Simulation summary

Formula & Space group & System & Theory & Remark & Result & experimental value \\
\hline
Zr$_2$AgAl$_2$ & P4/mbm & - & r2SCAN & - & formation energy -0.41 eV per atom & - \\
TaPdCu & P$\bar{6}$m2 & - & PBEsol & - & lowest ω$_{opt}$(Γ) (< 0 if imaginary) 71.94 cm-1; ab-plane electron-phonon resistivity at room temperature 25.50 μΩ-cm; phonon-limited electrical resistivity ρ$_c$ at room temperature 20.14 μΩ-cm; λ$_e$-ph 0.710; 300 K electron mean free path 3.999 nm & - \\
Bi4As2S3 & P-3m1 & - & HSE06+D3 & - & theoretical lowest direct bandgap 1.239 eV & - \\
GeSi$_7$ & P$\bar{4}$3m & uniaxial strain ∥ [111]: +2.4% & GFN1-xTB (tight binding) & - & E(ε) − E(0) 5.270 meV per atom; longitudinal stress in uniaxial tension (+) or compression (−) 3.140 GPa & - \\
MgZn$_2$In$_2$Se$_6$ & P1 & - & HSE06 & - & theoretical E$_{gap}$ 1.94 eV & - \\
Ta$_3$CrRu$_4$ & Im$\bar{3}$m & - & AM05 & - & magnetic moment per atom 0.48 μB/atom & - \\
CaPdAg4 & F-43m & -1% biaxial strain in the (111) plane & r2SCAN & - & lowest ω$_{opt}$(Γ) (< 0 if imaginary) 31.46 cm-1 & - \\
LiRuF$_6$ & R$\bar{3}$ & - & rVV10+U & - & largest atomic spin magnetic moment 2.092 μB & - \\
SrAg2Ga2 & I4/mmm & - & WC & - & DOS within ~0.2 eV of E$_F$ 0.479 states/eV per atom & - \\
LaTaAs & P4/nmm & - & SCAN & - & atomic volume 22.6 Å3/atom & - \\
TiRu$_3$Al$_2$ & Cmmm & - & r2SCAN & - & λ$_e$-ph 0.346; 300 K electron mean free path 8.622 nm & - \\
Fr$_3$LaF$_6$ & I4/m & - & r2SCAN & doubtful: two programs disagree under PBEsol & hole effective mass (harmonic mean over directions) 1.335 mₑ & - \\
MgTiRuIr & F$\bar{4}$3m & ε$_{biax}$ = -2% in the (111) plane & PET-MAD-S 1.6 (machine-learned potential) & - & E(ε) − E(0) 11.25 meV per atom; mean in-plane stress (negative in compression) -6.354 GPa & - \\
V$_3$Cr$_5$ & P4/mmm & - & LDA & - & DOS within ~0.2 eV of E$_F$ 0.622 states/eV per atom & - \\
InGaB$_2$N$_4$ & I$\bar{4}$2m & uniaxial strain ∥ [001]: +1.6% & PBEsol & - & atomic volume 9.2 Å3/atom & - \\
Hg6S3Se2Te & R3m & - & r2SCAN & - & lowest ω$_{opt}$(Γ) (< 0 if imaginary) 11.85 cm-1 & - \\
TaNbAu$_3$ & Cmcm & - & r2SCAN & without LO-TO splitting & highest-frequency Γ mode without LO–TO splitting 194 cm-1 & - \\
BaCuAgO$_2$ & C2/c & - & r2SCAN & - & theoretical E$_{gap}$ 2.15 eV & - \\
PdCd & Pm$\bar{3}$m & - & LAK & doubtful & average v$_F$ 7.983 10⁵ m/s & - \\
NaTlS & P3m1 & - & N12 & - & lowest ω$_{opt}$(Γ) (< 0 if imaginary) 93.56 cm-1; orientationally averaged electronic relative permittivity ε$_r$,∞ 6.071; directionally averaged long-wavelength refractive index 2.464; optical birefringence (extraordinary minus ordinary) -0.159 & - \\
MgAl2GeO6 & R3 & - & EV93 & doubtful & hole effective mass (harmonic mean over directions) 2.285 mₑ & - \\
Zr$_3$N & P6$_3$22 & - & LDA & - & formation energy -1.15 eV per atom & - \\
lithium orthoniobate & C2/m & - & LDA & - & atomic volume 8.9 Å3/atom & volume 9.39 Å³/atom (20 K, diffraction) \\
Cd3Zn4Se7 & R3m & - & DD-r²SCANH & - & theoretical lowest direct bandgap 1.894 eV & - \\
Pd5InGe & P4/mmm & - & PBEsol & - & atomic volume 15.8 Å3/atom & - \\
lanthanum scandate & P$\bar{6}$m2 & - & PBEsol & - & hole effective mass (harmonic mean over directions) 1.490 mₑ; VRH shear modulus G 37.38 GPa; Young's modulus E in the Hill approximation 101.3 GPa; elastic stiffness coefficient c$_{11}$ 157.1 GPa; elastic stiffness coefficient c$_{12}$ 103.9 GPa & - \\
RbAlSi & P-6m2 & on the lattice of CsAlSi & HSE06 & - & theoretical E$_{gap}$ 0.75 eV & - \\
HRhS$_2$ & Pmn2$_1$ & ε$_{biax}$ = +1% in the (010) plane & r²SCAN+D3(BJ) & without LO-TO splitting & highest-frequency Γ mode without LO–TO splitting 2610 cm-1 & - \\
Sc2TeS & R3m & -2% biaxial strain in the (11-20) plane & PBEsol & without LO-TO splitting & highest-frequency Γ mode without LO–TO splitting 375 cm-1 & - \\
Rb$_2$PdF$_2$IBr & Pm & - & PBEsol & doubtful & hole effective mass (harmonic mean over directions) 1.313 mₑ & - \\
Au$_3$AgZn$_2$ & P4/mmm & - & HLE17 & - & DOS within ~0.2 eV of E$_F$ 0.252 states/eV per atom & - \\
Al$_5$As$_3$Bi$_2$ & R3m & - & HSE06 & - & atomic volume 26.3 Å3/atom & - \\